Computed values

PBEsol gives As2CaCu2La [P-3m1] (same cell size and shape as CaLaPd2As2) a density of electronic states g(E) within roughly 0.2 eV on either side of the Fermi level of 0.328 states/eV per atom. SCAN predicts that ZrNiSi [Imma] has a mean atomic volume of 14.2 Å3/atom. r²SCAN-L gives GaPt2SrTi [I-4m2] a density of electronic states g(E) within roughly 0.2 eV on either side of the Fermi level of 1.018 states/eV per atom. vdW-DF gives ZrHf2S2Se4 [P3m1] (on the lattice of ZrPt2S2Se4) a theoretical minimum direct energy gap of 1.055 eV. HSE06 predicts that Heusler Co2GeMn (under uniaxial strain of +1.6% in the [111] direction) has a net magnetic moment μ of 1.42 μ_B/atom. When unstrained Co2GeMn (Fm-3m) is measured, the saturation moment per atom is 1.272 μB (polycrystal, saturation magnetisation from M-H loops at 5 K). OFR2 predicts that C3SiW4 [Fmm2] has a formation energy per atom of 0.12 eV per atom. r²SCAN gives ScAlN2 [P2/m] a formation energy per atom of -1.71 eV per atom. PBEsol predicts that Pb4SSnTe4 [R-3m] (remark: doubtful: the gap is so narrow that the bands may be inverted) has a directionally averaged hole effective mass (harmonic mean) of 0.102 m_0.